{"compound": "trigonal Al1 Ga1 In2 O4", "space_group": "P-3m1", "method": "PBEsol", "remark": "without LO-TO splitting", "maximum zone-center phonon frequency (no LO-TO splitting) [cm⁻¹]": 697}
{"compound": "orthorhombic B1 Co1 Pd1", "space_group": "Fmmm", "method": "PET-OMat-S (machine-learned potential)", "remark": "without LO-TO splitting", "maximum zone-center phonon frequency (no LO-TO splitting) [cm⁻¹]": 447}
{"compound": "ZrSiO4", "space_group": "F-43m", "system": "on the lattice of TiSiO4", "method": "MACE-MPA-0 (machine-learned potential)", "remark": "without LO-TO splitting", "maximum zone-center phonon frequency (no LO-TO splitting) [cm⁻¹]": 1230, "observed": "unstrained ZrSiO4 (zircon, tetragonal, I41/amd): highest zone-centre phonon 1008 cm⁻¹ (Raman spectroscopy)"}
{"compound": "rhombohedral In1 Ni2 O6 Sb1", "space_group": "R3", "method": "r²SCAN", "remark": "without LO-TO splitting", "maximum zone-center phonon frequency (no LO-TO splitting) [cm⁻¹]": 680, "observed": "highest zone-centre phonon 702 cm⁻¹ (single crystal, 300 K, polarized Raman scattering)"}
{"compound": "rhombohedral Ge2 O6 Sn1 Ti1", "space_group": "R3m", "method": "PBE", "remark": "without LO-TO splitting", "maximum zone-center phonon frequency (no LO-TO splitting) [cm⁻¹]": 746}
{"compound": "orthorhombic Pb1 Te3 Ti1", "space_group": "Amm2", "method": "LDA", "remark": "without LO-TO splitting", "maximum zone-center phonon frequency (no LO-TO splitting) [cm⁻¹]": 233}
{"compound": "cubic H6 Mg2 Os1", "space_group": "Fm-3m", "system": "(111) plane strained biaxially by +2%", "method": "SevenNet-0 (machine-learned potential)", "remark": "without LO-TO splitting", "maximum zone-center phonon frequency (no LO-TO splitting) [cm⁻¹]": 2384}
{"compound": "rhombohedral In2 O6 Sc1 Y1", "space_group": "R3", "method": "MACE-MPA-0 (machine-learned potential)", "remark": "without LO-TO splitting", "maximum zone-center phonon frequency (no LO-TO splitting) [cm⁻¹]": 580}
{"compound": "Ag2CO3", "space_group": "P21/m", "system": "+4.5% biaxial strain in the (100) plane", "method": "PET-OMAD-S+D3(BJ) (machine-learned potential)", "remark": "without LO-TO splitting", "maximum zone-center phonon frequency (no LO-TO splitting) [cm⁻¹]": 1470}
{"compound": "tetragonal In1 N2 Sc1", "space_group": "P4/mmm", "method": "PET-OMat-S (machine-learned potential)", "remark": "without LO-TO splitting", "maximum zone-center phonon frequency (no LO-TO splitting) [cm⁻¹]": 499}
{"compound": "rhombohedral Ca3 Cd1 In3 Pb1", "space_group": "R-3m", "method": "MACE-MPA-0 (machine-learned potential)", "remark": "without LO-TO splitting", "maximum zone-center phonon frequency (no LO-TO splitting) [cm⁻¹]": 198}
{"compound": "LiNbO3-type MgSnO3", "system": "under uniaxial strain of -1% in the [0001] direction", "method": "PET-OMat-S (machine-learned potential)", "remark": "without LO-TO splitting", "maximum zone-center phonon frequency (no LO-TO splitting) [cm⁻¹]": 645}
{"compound": "orthorhombic Ge1 Si1", "space_group": "Imm2", "system": "(001) plane strained biaxially by -2%", "method": "PBE", "remark": "without LO-TO splitting", "maximum zone-center phonon frequency (no LO-TO splitting) [cm⁻¹]": 482, "observed": "Si0.5Ge0.5 (diamond-type random alloy, Fd-3m): highest zone-centre phonon 490 cm⁻¹ (film, 300 K, Raman scattering)"}
{"compound": "trigonal F6 Lu1 Sc1", "space_group": "P-3m1", "method": "SevenNet-l3i5+D3(BJ) (machine-learned potential)", "remark": "without LO-TO splitting", "maximum zone-center phonon frequency (no LO-TO splitting) [cm⁻¹]": 598}
{"compound": "trigonal Br2 Cs1 Rb1", "space_group": "P-3m1", "method": "PBE", "remark": "without LO-TO splitting", "maximum zone-center phonon frequency (no LO-TO splitting) [cm⁻¹]": 84}
{"compound": "tetragonal Hg2 S1 Se1", "space_group": "P-4m2", "method": "PBE", "remark": "without LO-TO splitting", "maximum zone-center phonon frequency (no LO-TO splitting) [cm⁻¹]": 209}
{"compound": "hexagonal K3Sb", "method": "optB88-vdW", "remark": "without LO-TO splitting", "maximum zone-center phonon frequency (no LO-TO splitting) [cm⁻¹]": 134}
{"compound": "K3Cl2Br", "space_group": "I4/mmm", "system": "+3% uniaxial strain along [110]", "method": "PBE", "remark": "without LO-TO splitting", "maximum zone-center phonon frequency (no LO-TO splitting) [cm⁻¹]": 139}
{"compound": "rhombohedral Ir1 Ni1 Si4", "space_group": "R-3m", "method": "MACE-MPA-0 (machine-learned potential)", "remark": "without LO-TO splitting", "maximum zone-center phonon frequency (no LO-TO splitting) [cm⁻¹]": 348}
{"compound": "orthorhombic Cd1 Hg3 S3 Se1", "space_group": "Amm2", "method": "PET-MAD-S 1.6 (machine-learned potential)", "remark": "without LO-TO splitting", "maximum zone-center phonon frequency (no LO-TO splitting) [cm⁻¹]": 274}
{"compound": "trigonal Te", "system": "under uniaxial strain of +2.4% in the [0001] direction", "method": "r²SCAN", "remark": "without LO-TO splitting", "maximum zone-center phonon frequency (no LO-TO splitting) [cm⁻¹]": 138, "observed": "unstrained Te (crystalline tellurium (helical chains), P3121): highest zone-centre phonon 144 cm⁻¹ (Raman spectroscopy)"}
{"compound": "B2 CoAl", "space_group": "Pm-3m", "system": "at 3 GPa", "method": "PBE", "remark": "without LO-TO splitting", "maximum zone-center phonon frequency (no LO-TO splitting) [cm⁻¹]": 337}
{"compound": "rhombohedral Cd1 O2 Zn1", "space_group": "R3m", "system": "(10-10) plane strained biaxially by +1.5%", "method": "PET-MAD-S 1.6 (machine-learned potential)", "remark": "without LO-TO splitting", "maximum zone-center phonon frequency (no LO-TO splitting) [cm⁻¹]": 542}
{"compound": "cubic Fe3 Mn1", "space_group": "Pm-3m", "system": "(001) plane strained biaxially by +1%", "method": "MACE-MPA-0 (machine-learned potential)", "remark": "without LO-TO splitting", "maximum zone-center phonon frequency (no LO-TO splitting) [cm⁻¹]": 163}
{"compound": "GdCuGa2", "space_group": "Cmmm", "method": "PET-OMat-S (machine-learned potential)", "remark": "without LO-TO splitting", "maximum zone-center phonon frequency (no LO-TO splitting) [cm⁻¹]": 246}
{"compound": "cubic Al1 Co1 Mn1 Ta1", "space_group": "F-43m", "method": "LDA", "remark": "without LO-TO splitting", "maximum zone-center phonon frequency (no LO-TO splitting) [cm⁻¹]": 342}
{"compound": "HfAsI", "space_group": "P3m1", "system": "+2% biaxial strain in the (0001) plane, other dimensions held", "method": "PBE+D3(BJ)", "remark": "without LO-TO splitting", "maximum zone-center phonon frequency (no LO-TO splitting) [cm⁻¹]": 205}
{"compound": "trigonal N2 V1 Zr1", "space_group": "P-3m1", "method": "PBEsol", "remark": "without LO-TO splitting", "maximum zone-center phonon frequency (no LO-TO splitting) [cm⁻¹]": 575}
{"compound": "cubic Bi1 Ti1", "space_group": "Fm-3m", "method": "MACE-MPA-0 (machine-learned potential)", "remark": "without LO-TO splitting", "maximum zone-center phonon frequency (no LO-TO splitting) [cm⁻¹]": 201}
{"compound": "A15 Mo3Al", "space_group": "Pm-3n", "method": "PBE", "remark": "without LO-TO splitting", "maximum zone-center phonon frequency (no LO-TO splitting) [cm⁻¹]": 341}
{"compound": "B32 LiAl", "system": "(001) plane strained biaxially by +1.5%", "method": "PBEsol", "remark": "without LO-TO splitting", "maximum zone-center phonon frequency (no LO-TO splitting) [cm⁻¹]": 366}
{"compound": "cubic Ag1 Al2 Pd1", "space_group": "Fm-3m", "method": "PBE", "remark": "without LO-TO splitting", "maximum zone-center phonon frequency (no LO-TO splitting) [cm⁻¹]": 242}